## CsRb2CdF5 in Immm, no. 71
r2SCAN results
field gradient Vzz (Cs): 8.98 ×10²¹ V/m²
field gradient's asymmetry (Cs): 0.18
quadrupole coupling size (Cs): 0.745 MHz
highest NQR line (Cs): 0.159 MHz
field gradient Vzz (Rb): -4.79 ×10²¹ V/m²
field gradient's asymmetry (Rb): 0.19

## Ti3IrO in I4/mcm, no. 140
r2SCAN results
field gradient Vzz (O): 0.05 ×10²¹ V/m²
field gradient's asymmetry (O): 0.27
quadrupole coupling size (O): 0.033 MHz
highest NQR line (O): 0.010 MHz

## (NH4)4Rh(NO3)Cl6 in R32, no. 155
r2SCAN+rVV10 results
field gradient Vzz (Rh): 1.34 ×10²¹ V/m²
field gradient's asymmetry (Rh): 0.00
field gradient Vzz (O): 21.6 ×10²¹ V/m²
field gradient's asymmetry (O): 0.82
quadrupole coupling size (O): 13.4 MHz
highest NQR line (O): 3.65 MHz

## SrSn2Br6·5H2O in C2/c, no. 15
r2SCAN+rVV10 results
field gradient Vzz (Sr): 1.45 ×10²¹ V/m²
field gradient's asymmetry (Sr): 0.57
quadrupole coupling size (Sr): 10.7 MHz
highest NQR line (Sr): 1.74 MHz
field gradient Vzz (Sn): -7.31 ×10²¹ V/m²
field gradient's asymmetry (Sn): 0.37

## Cs3Na2Cl5 in Immm
r2SCAN+rVV10 results
field gradient Vzz (Na): -0.53 ×10²¹ V/m²
field gradient's asymmetry (Na): 0.60
quadrupole coupling size (Na): 1.34 MHz
highest NQR line (Na): 0.708 MHz

## AcCu2Al in R-3m, no. 166
r2SCAN results
field gradient Vzz (Al): 2.29 ×10²¹ V/m²
field gradient's asymmetry (Al): 0.00
quadrupole coupling size (Al): 8.11 MHz
highest NQR line (Al): 2.43 MHz

## VCr2Si6 in C222, no. 21
r2SCAN results
field gradient Vzz (V): -2.45 ×10²¹ V/m²
field gradient's asymmetry (V): 0.45
quadrupole coupling size (V): 3.08 MHz
highest NQR line (V): 0.646 MHz
field gradient Vzz (Cr): -2.41 ×10²¹ V/m²
field gradient's asymmetry (Cr): 0.10

## antifluorite potassium hexachloroplatinate(IV)
r2SCAN+rVV10 results
field gradient Vzz (K): 0.00 ×10²¹ V/m²
field gradient Vzz (Pt): 0.00 ×10²¹ V/m²
field gradient Vzz (Cl): 26.5 ×10²¹ V/m²
field gradient's asymmetry (Cl): 0.00
quadrupole coupling size (Cl): 52.3 MHz
highest NQR line (Cl): 26.1 MHz

## Rh3In3Ga in R-3m, no. 166
r2SCAN results
field gradient Vzz (Rh): 2.66 ×10²¹ V/m²
field gradient's asymmetry (Rh): 0.71
field gradient Vzz (In): 16.1 ×10²¹ V/m²
field gradient's asymmetry (In): 0.31
quadrupole coupling size (In): 301 MHz
highest NQR line (In): 49.8 MHz

## iron diarsenide (FeAs2) in Pnnm, no. 58
r2SCAN results
field gradient Vzz (Fe): 10.2 ×10²¹ V/m²
field gradient's asymmetry (Fe): 0.86
field gradient Vzz (As): -18.9 ×10²¹ V/m²
field gradient's asymmetry (As): 0.53
quadrupole coupling size (As): 142 MHz
highest NQR line (As): 74.4 MHz
experiment: NQR frequency = 71.05 MHz (for As, for ⁷⁵As, at room temperature, by spin-echo nuclear quadrupole resonance, on a coarse powder)

## GdYb2VO6 in C2/m
r2SCAN+U results
field gradient Vzz (Gd): -16.6 ×10²¹ V/m²
field gradient's asymmetry (Gd): 0.93
quadrupole coupling size (Gd): 508 MHz
highest NQR line (Gd): 288 MHz
field gradient Vzz (V): 9.15 ×10²¹ V/m²
field gradient's asymmetry (V): 0.09

## Na3SrEu2Sb2As in Amm2, no. 38
r2SCAN+rVV10 results
field gradient Vzz (Sr): 4.40 ×10²¹ V/m²
field gradient's asymmetry (Sr): 0.28
quadrupole coupling size (Sr): 32.5 MHz
highest NQR line (Sr): 5.38 MHz
field gradient Vzz (Eu): 8.63 ×10²¹ V/m²
field gradient's asymmetry (Eu): 0.09